Simulation summary

According to DFT (r2SCAN), Sc2BeSi2 (space group #127) has an E_f of -0.60 eV per atom.

At the r2SCAN+rVV10 level, PaOF3 (space group R3m) shows a net magnetic moment μ of 0.00 μ_B/atom.

At the r2SCAN+D4 level, Sb2Te3 (space group #62) shows a net magnetic moment μ of 0.00 μ_B/atom.

According to DFT (PBE), Ta4Ni (space group #87) has a net magnetic moment μ of 0.00 μ_B/atom.

According to DFT (r2SCAN), ZrFe2Si2 (space group #139) (no spin) has a density of 6.34 g/cm³, a cohesive energy per atom of 5.35 eV per atom and a DOS(E_F) of 0.516 per eV per atom.

At the DFT (PBE) level, Na2CN2 (space group #12) shows a shear elastic modulus of 16.8 GPa and a modulus of elasticity in tension of 44 GPa.

At the DFT (r2SCAN) level, K2NaInP2 (space group #72) shows a cell volume per atom of 27.4 Å³/atom. Experiment gives K2NaInP2 (Ibam) a volume of 27.34 Å³/atom (diffraction).

At the PBEsol, harmonic level, ullmannite-type IrSbS shows a softest optical mode frequency at q = 0 in GGA-PBEsol (negative if unstable) of 106 cm⁻¹, an ω_max(Γ) (PBEsol, no NAC) of 355 cm⁻¹, a PBEsol-calculated frequency of the lowest-lying cell-doubling phonon (negative for an unstable mode) of 71 cm⁻¹, a PBEsol frequency of the most unstable phonon mode (negative, or 0 if no mode is unstable) of 0 cm⁻¹, a maximum phonon frequency (PBEsol) of 357 cm⁻¹ and a mean vibrational frequency calculated with the PBEsol functional of 214 cm⁻¹.